Calculated properties

According to the study of a defect (r2SCAN+rVV10, against HSE06's band edges), interstitial H in Y2MgTe4 [Fd-3m] has an energy of formation of the defect with the Fermi energy at the gap centre, in the growth limit that favours it of 1.59 eV.
According to r²SCAN, NaLiCl2 [R-3m] has a density of 2.16 g/cc, a signed distance to the hull of all other phases (positive above) of 14 meV atom⁻¹ and a crystal binding energy relative to isolated atoms of 3.38 eV atom⁻¹.
According to r²SCAN, LaBN2 [R-3c] has a V/N of 13.0 Å³ per atom. Experiment gives LaBN2 (P-1) a volume of 12.64 Å³/atom (diffraction).
At the GGA-PBE level, Ca₃Ir [No. 221] shows a magnetic moment of 0.00 μB per atom.